Calculated properties

According to DFT-PBEsol, Pt₅Pd (space group Cmmm) (remark: without LO-TO splitting) has a maximum zone-center phonon frequency (no LO-TO splitting) of 206 cm^-1.
According to optPBE-vdW, RuIrNiAl₃ (space group P3m1) has a volume per atom of 13.3 Å3/atom.
At the DFT (r2SCAN) level, CsPbBiI6 (space group P312) (remark: without LO-TO splitting) shows a maximum zone-center phonon frequency (no LO-TO splitting) of 120 cm^-1.
According to DFT-PBEsol, CsHgBrCl₂ (space group P2₁/m) has a volume per atom of 40.3 Å3/atom.
According to HSE06+D3(BJ), NbWSSe3 (space group P3m1) (+1.6% biaxial strain in the (0001) plane) has a calculated energy gap of 0.00 eV.
At the PET-OMat-S (machine-learned potential) level, RbMgAgTe₂ (space group I4̄m2) ([001] axis strained uniaxially by -0.5%) shows a strain energy of 0.060 meV per atom and a uniaxial stress (+ tensile, − compressive) of -0.119 GPa.
According to DFT (r2SCAN), In₄Al₃P₆Sb (space group Cm) (shear strain of +4.5% between the [001] and [010] directions) has a lowest optical phonon frequency at Γ (imaginary shown as negative) of 55.61 cm^-1.
At the DFT-PBEsol level, Mg₂PbSnSe₄ (space group Pmm2) shows a lowest optical phonon frequency at Γ (imaginary shown as negative) of 32.90 cm^-1.
According to DFT-PBEsol, CsCl₂ (space group I4/mmm) ([100] axis strained uniaxially by -1%) has a calculated energy gap of 2.52 eV.
Experimentally, Zn3N2 (Ia-3) has an optical gap of 1.28 eV (film, optical transmission). According to DFT (r2SCAN), zinc nitride (space group R3̄c) has a calculated energy gap of 0.19 eV.
At the vdW-DF-cx level, Ti₂PtAl₃ (space group P3m1) (remark: doubtful: it includes the strain energy of another functional's geometry) shows a formation enthalpy of -0.32 eV atom⁻¹.
According to DFT-PBEsol, Cu₂PbSTeSe (space group P2₁) has a density of states N(E) averaged over approximately EF ± 0.4 eV of 0.658 states/eV per atom, a polycrystalline shear modulus in the Voigt-Reuss-Hill approximation of 7.27 GPa, a modulus of elasticity (Hill average) of 20.88 GPa, a νH of 0.436, a longitudinal wave speed cL in a polycrystal of 3.133 km/s and an isotropic aggregate VS of 1.058 km/s.